Computed values

[DFT (r2SCAN)] monoclinic SrNiPtGe (P2/c), 2 + 2 superlattice: mean atomic volume = 20.8 Å³ per atom
[DFT (PBEsol)] L12-ordered CoPt3: net magnetization = 0.71 μB per atom [observed: saturation moment per atom 0.61 μB]
[DFT (PBEsol)] monoclinic AlGaTeSSe (Pc), 2 + 2 superlattice: average electron effective mass = 0.62 m₀
[DFT (r2SCAN)] ZrSeHI, sheet, two layers, turned 180°, Se over I (remark: doubtful): electron affinity = 2.57 eV
[DFT (PBEsol)] tetragonal ordered Sr0.5Ca0.5NbO3 (P4/mmm), 1 + 1 superlattice: ΔEf = -2.87 eV/atom
[SCAN] tetragonal ordered RbSr0.5Ca0.5As (P-4m2): mean atomic volume = 37.2 Å³ per atom
[hybrid DFT (HSE06)] HfNbSi2C4 (Pm), 2 + 2 superlattice: computed electronic band gap = 0.00 eV
[DFT (LDA)] trigonal CrMoAs4 (P-3m1), 2 + 2 superlattice: ΔEf = -0.10 eV/atom